Simulation summary

Compound & Symmetry & Case & observed & Functional & Result \\
\hline
AlAgCu$_{2}$ & P2/m, monoclinic & - & - & DFT-PBE & ΔH$_{f}$ -0.04 eV per atom \\
skutterudite RhSb$_{3}$ & - & - & - & PET-OMat-S (machine-learned potential) & min. optical phonon freq. at Γ (imag. as negative) 70.68 1/cm \\
rock salt TiN & Fm$\bar{3}$m, cubic & ε$_{biax}$ = +1% in the (001) plane & unstrained TiN (Fm-3m): volume = 9.49 Å³/atom (diffraction) & DFT (LDA) & cell volume per atom 9.3 Å³/atom \\
ordered Ta$_{0.25}$Nb$_{0.75}$P & C2, monoclinic & +1.5% [100] uniaxial strain & - & DFT (r2SCAN) & longest Nb bond length in the first coordination shell 2.572 Å; ⟨ε$_{⊥}$⟩ -0.319 % \\
Hf4S7Se & P3m1 & - & - & PBE+D3(BJ) & hole effective mass m$_{h}$* harmonically averaged over directions 0.635 m₀; modulus of rigidity (Hill average) 27.72 GPa; modulus of elasticity (Hill average) 67.00 GPa; stiffness matrix element C11 140.2 GPa; stiffness matrix element C12 25.62 GPa \\
HfNBr & - & two-dimensional (2D) nanosheet & - & DFT-PBE & ionization potential 6.06 eV \\
SnZnO$_{2}$ & Pm, monoclinic & under an applied pressure of 6 GPa & - & DFT (LDA) & computed band gap E$_{g}$ 0.00 eV \\
β-MgCl2 & P-3m1 & +0.5% biaxial strain in the (0001) plane & - & r2SCAN+D3(BJ) & min. optical phonon freq. at Γ (imag. as negative) 162.8 1/cm \\
YNbO$_{4}$ & I$\bar{4}$m2, tetragonal & - & - & DFT-PBE & hole effective mass m$_{h}$* harmonically averaged over directions 2.848 m₀ \\
Y$_{2}$CH$_{2}$ & I$\bar{4}$m2, tetragonal & - & - & DFT (r2SCAN) & min. optical phonon freq. at Γ (imag. as negative) 133.8 1/cm \\
NaMg$_{4}$VO$_{7}$ & P6$_{3}$mc, hexagonal & - & - & DFT (r2SCAN) & magnetic moment 0.00 μ_B/atom \\
Hf$_{2}$TiSiO$_{8}$ & I$\bar{4}$m2, tetragonal & - & - & DFT (r2SCAN) & hole effective mass m$_{h}$* harmonically averaged over directions 5.268 m₀ \\
Ag$_{3}$Sb & P$\bar{6}$m2, hexagonal & - & Ag3Sb (Pmm2): formation enthalpy = 1.13 kJ/mol (powder, EMF of galvanic cells against temperature) & PET-OMAD-S (machine-learned potential) & ΔH$_{f}$ 0.15 eV per atom \\
LaRu$_{3}$Si$_{2}$ & P6/mmm, hexagonal & under an applied pressure of 4 GPa & - & DFT-PBE & volume strain ε$_{V}$ -2.202 % \\
ordered Ta$_{0.5}$Nb$_{0.5}$MoAl$_{6}$ & Pmmm, orthorhombic & uniaxially strained by -3.6% along [100], zero transverse strain & - & DFT (r2SCAN) & density of states within about 0.4 eV of the Fermi energy 0.323 states/eV per atom; strain-induced change in total energy 15.51 meV atom⁻¹; uniaxial normal stress (compression negative) -9.404 GPa \\
Fe$_{5}$Co$_{6}$Pt$_{2}$Ni & P4mm, tetragonal & - & - & DFT-PBEsol & cell volume per atom 11.5 Å³/atom \\